Simulation summary

[r²SCAN] Zn3SSeTe (Imm2, no. 44): electron effective mass = 0.14 m0
[r²SCAN] TaTe4 (P4/mcc): a-axis length = 6.625 Å, lattice constant c = 6.920 Å, crystallographic density Dx = 7.559 g/cm³, mean nearest-neighbour distance = 2.891 Å, mean bond length at the Te site for 5-fold coordination = 3.065 Å; vs experimental value: a = 6.515, c = 6.811 Å (X-ray diffraction)
[r²SCAN] Fe2P2O7 (P21/c, no. 14), neutral O monovacancy (site 1 of 4), 44 atoms/cell: M_tot per cell = 32 μ_B, highest spin magnetic moment among all atomic sites = 3.566 μ_B
[r²SCAN] In (P63/m): V/N = 28.1 Å3/atom; vs experimental value: In (I4/mmm): volume 26.14 Å³/atom (diffraction)
[rev-vdW-DF2] intermetallic Mg4YPt5(110) surface (P4/mmm, no. 123), film thickness 9.4 Å (remark: doubtful: it includes the strain energy of another functional's geometry): surface energy per unit area = 1.23 J/m²
[GGA-PBEsol] ordered WHf0.5Ti0.5SiGe3 (C2, no. 5): formation enthalpy = -0.28 eV atom⁻¹
[r²SCAN] intermetallic Ti5In, (010) thin film, approx. thickness 12 Å, Nb instead of the outermost Ti: density of electronic states g(E) within roughly 0.2 eV on either side of the Fermi level = 1.375 states/eV per atom
[HSE] Na3Sn2F6Cl (R-3c, no. 167): computed largest eigenvalue gap in the neighborhood of the Fermi level = 4.240 eV, computed energy gap between occupied and unoccupied states = 4.240 eV; vs experimental value: band gap 3.88 eV (UV-vis-NIR diffuse reflectance)
[HSE] SrFe2O6 (strontium iron oxide) (P-31m, no. 162): highest spin magnetic moment among all atomic sites = 2.548 μ_B
[r²SCAN+SOC] YbAl2Si2 (P-3m1) (remark: doubtful: the average over energy may be far from the value at the Fermi level itself, and can even change the other way): density of electronic states g(E) within roughly 0.4 eV on either side of the Fermi level = 2.084 states/eV per atom
[HSE] intermetallic Au3AgIn5(100) surface (I-4m2, no. 119), film thickness 4.6 Å (remark: doubtful): workfunction = 4.22 eV
[HSE06+D3] PtSe2 (R-3m), sheet, 1 layer: mean nearest-neighbour distance = 2.494 Å, thickness between the outermost atoms = 2.620 Å, a-axis length = 3.676 Å
[MACE-MPA-0 (machine-learned potential)] intermetallic MnCr3Ga2 (Amm2, no. 38): S-wave velocity of the polycrystalline material = 3.551 km/s, Debye temperature derived from elastic moduli = 497.7 K
[GGA-PBEsol] Ti2PtSi2 (P4/mbm), (100) surface, 15.4 Å film: computed energy band gap = 0.00 eV
[HSE] intermetallic Ag3Cu2 (P4/mmm, no. 123): density of electronic states g(E) within roughly 0.2 eV on either side of the Fermi level = 0.237 states/eV per atom
[BEEF-vdW] Sc4C2F3 (P-3m1, no. 164): density of electronic states g(E) within roughly 0.2 eV on either side of the Fermi level = 0.324 states/eV per atom